Computed values

Q: What does mBJ give for NiSnO3 (R3c)?
A: The mean electron mass is 0.36 electron masses.

Q: What does GGA-PBEsol give for V3TiO8 (P2/m) (pressure: 10 GPa)?
A: The volume is 9.5 Å³ per atom.

Task: estimate the r2SCAN+D4 result for Bi2TeSe (P3m1) ((0001)-plane biaxial strain: +1.5%) (remark: doubtful: the k-points may have missed a band edge, or a crossing of bands).
Answer: calculated band gap 0.15 eV

Q: What does EAM (force field) give for NiCo2Fe3 (P-3m1) (+2.25% equibiaxial strain in (0001), other strain components zero)?
A: The energy relative to the unstrained cell is 14.14 meV/atom and the mean in-plane stress, positive in tension is 8.379 GPa.

Task: estimate the GGA-PBE result for AlNaHg2As2 (Ibam).
Answer: volume 25.6 Å³ per atom

Task: estimate the GGA-PBEsol result for Zn3HgS2Se2 (Amm2).
Answer: longest distance from Se to its first shell of neighbours 2.590 Å

Task: estimate the PBE0@PBE result for Ga2AlPAs2 (I-4m2).
Answer: calculated smallest direct gap 2.769 eV

When Ni3Sn (Fm-3m) is measured, the volume is 13.37 Å³/atom (diffraction).
Q: What does r²SCAN give for Ni3Sn (Fm-3m)?
A: The volume is 12.6 Å³ per atom.

Q: What does GGA-PBE give for Mn2AgLiO4 (P2/m) (magnetic ordering: ferromagnetic)?
A: The net moment is 0.99 μB per atom.

Q: What does GGA-PBEsol give for NbHfCa2O6 (P4/mmm)?
A: The density of states within about 0.2 eV of the Fermi level is 0.226 states/eV per atom.

Q: What does LDA give for InAlGa2As2Bi2 (Pm)?
A: The energy of formation is -0.12 eV per atom.

Task: estimate the GGA-PBE result for wurtzite-derived ZnSiN2 (ε_[010] = +1.5%, uniaxial).
Answer: hole mass (harmonic mean over directions) 1.143 m_e, energy relative to the unstrained cell 1.973 meV/atom and uniaxial stress, positive in tension 4.071 GPa

Q: What does GW (G0W0 from PBE) give for GeSi3 (P-4m2)?
A: The calculated band gap is 0.86 eV.

Task: estimate the PET-OMAD-S (machine-learned potential) result for CdSnSSe (Pmm2).
Answer: volume 22.9 Å³ per atom

Task: estimate the r²SCAN result for CuAu-ordered GaInSb2 (P-4m2).
Answer: volume 32.0 Å³ per atom

Q: What does r²SCAN give for Ag2V3Ca2O10 (I4/mmm)?
A: The largest spin moment on one atom is 0.250 μB.

Q: What does GGA-PBEsol give for TiSnPb2O6 (P4mm)?
A: The energy of formation is -1.94 eV per atom.

Q: What does GGA-PBEsol give for Co2GeSi (P2_1/m)?
A: The energy of formation is -0.44 eV per atom.

Task: estimate the rigid-ion Morse (force field) result for ZrFe2SrO6 (Imm2) ((001)-plane biaxial strain: +0.5%).
Answer: volume 11.6 Å³ per atom

Task: estimate the LDA result for MoW2S9 (Cmmm).
Answer: density of states within about 0.4 eV of the Fermi level 0.625 states/eV per atom

Q: What does GGA-PBE give for InCu3Sr2O7 (Pmmm)?
A: The volume is 12.7 Å³ per atom.

Q: What does MACE-MPA-0 (machine-learned potential) give for Al6NbTa (P4/mmm) ((001)-plane biaxial strain: -1%)?
A: The volume is 15.1 Å³ per atom.

Q: What does HSEsol give for a two-dimensional structure of MoSSe (remark: doubtful)?
A: The electron affinity is 4.23 eV.

Q: What does PET-OMAD-S+D3(BJ) (machine-learned potential) give for Bi2Sb2Se3Te3 (R3m) (ε_[11-20] = +1%, uniaxial)?
A: The volume is 28.2 Å³ per atom.